compound  symmetry  case  theory  remark  highest Γ-point phonon frequency [cm^-1]  measured
Cu2VS4  P-42m, No. 111  under biaxial strain of +2.4% in the (001) plane  optB88-vdW  without LO-TO splitting  446  -
2H-tungsten(IV) selenide  -  [1-100]–[11-20] shear strain: +2.25%  rev-vdW-DF2  without LO-TO splitting  299  unstrained WSe2 (P63/mmc): highest zone-centre phonon = 310 cm⁻¹ (resonant Raman scattering)
Al2Se5  I4/m, No. 87  under biaxial strain of -0.5% in the (001) plane  DFT-r2SCAN  without LO-TO splitting  415  -
YTlGeBr6  P312  -  SevenNet-l3i5 (machine-learned potential)  without LO-TO splitting  177  -
KAgTe  P4/nmm, No. 129  -  DFT-PBEsol  without LO-TO splitting  134  -
Hg2STe  Pmn21  at 1.5 GPa  DFT-r2SCAN  without LO-TO splitting  257  -
Ca2CdTe3  P-3m1, No. 164  same cell size and shape as Ca2MgTe3  DFT-PBEsol  without LO-TO splitting  225  -
PdAuIn  Imma, No. 74  same cell size and shape as NiAuIn  DFT-PBEsol  without LO-TO splitting  297  -
discandium trisulfide  R-3c, No. 167  -  DFT-r2SCAN  without LO-TO splitting  349  -
Pb3MoO6  R-3, No. 148  same cell size and shape as Ca3MoO6  DFT-r2SCAN  without LO-TO splitting  778  -
Ga3AlBi3As  Pm, No. 6  -  DFT-r2SCAN  without LO-TO splitting  315  -
sodium yttrium oxide  P6_3/mmc, No. 194  uniaxial strain ∥ [11-20]: +2%, transverse dimensions constant  DFT-r2SCAN  without LO-TO splitting  523  -